Benchmark for NaBa4Sb3O12 (Im-3m)

### Static dielectric constant
| source | value | notes |
|---|---|---|
| experiment | 14.8 | cubic, at 1 MHz |
| revPBE+D3 | 26.7 | calculated |
| r2SCAN | 22.7 | calculated |
| PBE+D3 | 26.8 | calculated |
| r2SCAN+D4 | 22 | calculated |
| revPBE | 41.3 | calculated |
| r2SCAN+rVV10 | 21 | calculated |
| LDA | 23.4 | calculated |
| r2SCANh | 22.3 | calculated |
| RPBE | 45.1 | calculated |
| PBE | 32.9 | calculated |
| PBEsol | 26.8 | calculated |
| PBE0 | 26.4 | calculated |
| HSEsol | 23.3 | calculated |
| HSE06 | 26.9 | calculated |

### Volume
| source | value | notes |
|---|---|---|
| experiment | 14.18 Å³/atom | 298 K, diffraction |
| r2SCANh | 14.16 Å³/atom | calculated |
| PBE0 | 14.22 Å³/atom | calculated |
| LDA | 13.72 Å³/atom | calculated |
| r2SCAN+D3 | 14.13 Å³/atom | calculated |
| HSE06+D3 | 13.77 Å³/atom | calculated |
| r2SCAN+D4 | 14.18 Å³/atom | calculated |
| HSE06 | 14.23 Å³/atom | calculated |
| HSEsol | 13.83 Å³/atom | calculated |
| RPBE | 15.33 Å³/atom | calculated |
| PBE | 14.8 Å³/atom | calculated |
| revPBE+D3 | 14.49 Å³/atom | calculated |
| r2SCAN | 14.3 Å³/atom | calculated |
| PBEsol | 14.18 Å³/atom | calculated |
| r2SCAN+rVV10 | 14.13 Å³/atom | calculated |

### Lattice constant a
| source | value | notes |
|---|---|---|
| experiment | 8.278 Å | 298 K, diffraction |
| r2SCANh | 8.273 Å | calculated |
| r2SCAN+rVV10 | 8.267 Å | calculated |
| HSE06+D3 | 8.198 Å | calculated |
| PBE0 | 8.285 Å | calculated |
| LDA | 8.186 Å | calculated |
| revPBE+D3 | 8.339 Å | calculated |
| BLYP | 8.506 Å | calculated |
| PBE+D3 | 8.329 Å | calculated |
| HSE06 | 8.288 Å | calculated |
| PBEsol | 8.278 Å | calculated |
| RPBE | 8.495 Å | calculated |
| PBE | 8.398 Å | calculated |
| r2SCAN | 8.3 Å | calculated |
| r2SCAN0 | 8.237 Å | calculated |